Calculated properties

cubic lithium antimonide, ε = +1% along [111], all other strain components zero
functional: PBEsol
computed direct band gap: 2.300 eV
experimental value: Li3Sb (Fm-3m): smallest direct gap = 3.1 eV (film, optical)

gallium arsenide
functional: MS2
computed direct band gap: 0.967 eV
experimental value: band gap = 1.43 eV (bulk)